TiNbWAl intermetallic [Cmm2, no. 35]; r2SCAN; DOS near E_F (about ±0.4 eV) 0.534 states/eV per atom
TaNb3Mo3Al [R3]; optB86b-vdW; DOS near E_F (about ±0.2 eV) 0.641 states/eV per atom
lanthanum scandium platinum silicide LaScPtSi2 [I-4m2, no. 119]; HSE06; computed E_g 0.00 eV
V3Zn6Al2Ga intermetallic [C2/m, no. 12], biaxially strained by -2.25% in the (001) plane, cell otherwise fixed; PBEsol+DMFT; largest screened d-shell local moment in the paramagnetic phase 0.285 μB; highest instantaneous on-site magnetic moment of the d electrons 1.927 μB; ratio of the quasiparticle effective mass to the band mass 1.297
AlZnAsSe [R3m, no. 160]; MVS; conduction-band effective mass 0.35 m_0
sodium gallium arsenide NaGaAs [C2/m, no. 12], at p = 6 GPa; HSE12; V/N 20.5 A^3/atom
SrAg2Ga2 intermetallic [I4/mmm, no. 139]; PBEsol; elastic constant C33 80.61 GPa; elastic constant C44 25.32 GPa; ν_VRH 0.367; longitudinal wave speed c_L in a polycrystal 3.587 km s⁻¹; aggregate shear-wave velocity V_S 1.645 km s⁻¹; θ_D^el 199.3 K
Sn2ZrSe4Te2 [P3m1, no. 156]; HSE06+D3(BJ); V/N 25.9 A^3/atom
D022 Ni3Mo; EAM (force field); V/N 11.9 A^3/atom; vs experiment: Ni3Mo (Pmmn): volume = 11.90 Å³/atom (diffraction)
ZnSrB2O5 [C2, no. 5]; evGW@r2SCAN; computed E_g 7.26 eV
Sr2SCl2 [P-3m1, no. 164]; vdW-DF3-opt2; directional harmonic mean hole mass ⟨1/m_h*⟩⁻¹ 1.191 m_0
Zr2Fe2Al intermetallic [Immm, no. 71], -3% [100] uniaxial strain; HSE06; lowest ω_opt(Γ) (< 0 if imaginary) 124.9 cm⁻¹